Simulation summary

DFT (r2SCAN) run on Cu7Au5 (40-1) (C2/m, monoclinic) finished: surface energy = 1.18 J/m²
DFT (r2SCAN) run on Hf3CuC2 (P63/mmc, hexagonal) finished: formation energy = -0.70 eV per atom
DFT (r2SCAN) run on Ti6C2N (211) (P42/mnm, tetragonal) finished: work function = 3.35 eV
DFT (r2SCAN) run on Mn3Rh4Pd2Ga2Ge (001) (P21/m, monoclinic) finished: surface energy = 1.10 J/m²
DFT (r2SCAN) run on CaCo2Si2 (103) (I4/mmm, tetragonal), no spin finished: work function = 3.85 eV
r2SCAN+rVV10 run on CrSbSe3 (Pnma, orthorhombic) finished: largest atomic moment = 2.91 μB, magnetisation = 0.30 T, lead of parallel spins over the best other order = 2 meV per magnetic atom; vs observed: saturation moment per atom = 0.6 μB (polycrystal, saturation magnetisation by VSM at 1.8 K)
DFT (r2SCAN) run on CrMnPt2 (P4/mmm) finished: magnetic moment = 0.18 μB per atom
DFT (r2SCAN) run on NaBe2AlO4 (R-3m, rhombohedral) finished: electronic permittivity by r2SCAN = 2.86
DFT (r2SCAN) run on Ba8Sr8Ca7GdTaMo7O48 (P1, triclinic) finished: formation energy = -2.99 eV per atom
DFT (r2SCAN) run on Ni3InSnSe2 (R-3m, rhombohedral) finished: formation energy = -0.33 eV per atom
r2SCAN+rVV10 run on CaLaAsTe (P4/mmm, tetragonal) finished: volume = 30.8 Å³ per atom
DFT (r2SCAN) run on UB6O12 (R-3, rhombohedral) finished: volume = 11.5 Å³ per atom
DFT (LDA) run on Sc3HfC2 (P-3m1), dilute O solute finished: heat of solution of O on C's site = -8.60 eV, heat of solution of O on C's site at saturation = -1.33 eV, change of volume by one atom of O on C's site = -4.4 Å³
hybrid DFT (HSE06) run on Ag2Mg3Cd2I12 (P2/m, monoclinic) finished: volume = 38.3 Å³ per atom
DFT (r2SCAN) run on FeCuAl2 (111) (Fm-3m, cubic) finished: work function = 4.50 eV
DFT (r2SCAN) run on Mn2Si (I4/mmm) finished: volume = 12.0 Å³ per atom
r2SCAN+rVV10 run on AcCuSb2 (I4/mmm) finished: bulk modulus = 69 GPa
hybrid DFT (HSE06) run on GeS (Pnma, orthorhombic) finished: calculated band gap = 1.07 eV; vs observed: GeS (orthorhombic, Pnma): band gap = 1.8 eV
DFT (r2SCAN) run on IrSnGe3 (P3121, trigonal) finished: formation energy = -0.07 eV per atom
DFT (r2SCAN) run on GaGeO3 (P-31m, trigonal) finished: density = 5.08 g/cm³, energy above competing phases = 44 meV/atom, cohesive energy = 4.87 eV/atom
DFT (r2SCAN) run on CaMn(BO3)2 (R-3) finished: largest atomic moment = 2.54 μB, magnetisation = 0.00 T, lead of parallel spins over the best other order = -1 meV per magnetic atom
DFT (r2SCAN) run on YAl2 (P6/mmm, hexagonal) finished: shear modulus = 64 GPa, Young's modulus = 151 GPa
DFT (r2SCAN) run on Zn2BeSe3 (Cmc21, orthorhombic) finished: volume = 20.7 Å³ per atom
DFT (r2SCAN) run on YHf2Au7 (P4/nmm, tetragonal) finished: magnetic moment = 0.00 μB per atom